Q: What does DFT-r2SCAN give for NbRh5 (space group Cmmm) ((001) plane strained biaxially by -1.2%)?
A: The longest Nb bond length in the first coordination shell is 2.734 Å and the strain perpendicular to the (001) plane is 1.108 %.

Measurements on Si0.5Ge0.5 (diamond-type random alloy, Fd-3m) find a highest zone-centre phonon of 490 cm⁻¹ (film, 300 K, Raman scattering).
Task: estimate the PET-MAD-S 1.6 (machine-learned potential) result for SiGe (space group P3m1) ((0001) plane strained biaxially by +4.5%) (remark: without LO-TO splitting).
Answer: maximum zone-center phonon frequency (no LO-TO splitting) 404 cm-1

Task: estimate the LAK result for Ta2Ti2CN3 (space group Pm) (remark: doubtful: it includes the strain energy of another functional's geometry).
Answer: E_f -1.10 eV per atom

Task: estimate the MACE-MPA-0 (machine-learned potential) result for CaFePtSi2 (space group I-4m2).
Answer: softest optical mode frequency at q = 0 (negative if unstable) 138.0 cm-1

Q: What does DFT-HSE06 give for Ag2Cu2TiSe4 (space group I-42m)?
A: The softest optical mode frequency at q = 0 (negative if unstable) is 44.49 cm-1.

Q: What does SevenNet-0 (machine-learned potential) give for Mg2CdHgTe4 (space group I-4)?
A: The G_VRH is 11.21 GPa, the Young's modulus E in the Hill approximation is 30.49 GPa, the C11 is 45.54 GPa, the C12 is 31.21 GPa, the C13 is 31.76 GPa and the C33 is 46.20 GPa.

Task: estimate the MACE-MPA-0 (machine-learned potential) result for Gd2Si2O7 (space group C2/m).
Answer: bulk elastic modulus 134 GPa

Task: estimate the HISS result for MgAgCu2 (space group P4/mmm) (constrained to the MgRhCu2 lattice).
Answer: density of electronic states g(E) within roughly 0.2 eV on either side of the Fermi level 0.216 states/eV per atom and mean Fermi velocity ⟨vF⟩ 13.32 10⁵ m/s

Task: estimate the LC-ωPBE result for SiTe2 (space group I-42d).
Answer: calculated electronic band gap 6.10 eV

Q: What does r2SCAN+D4 give for MgAt2 (space group P4_2/nmc)?
A: The calculated electronic band gap is 2.72 eV.

Q: What does DFT-HSE06 give for SrMn2F6 (space group P-31m)?
A: The total magnetic moment per atom is 1.11 μB per atom.

Q: What does DFT-PBEsol give for MgGeAs2 (space group Pna2_1) (remark: without LO-TO splitting)?
A: The maximum zone-center phonon frequency (no LO-TO splitting) is 289 cm-1.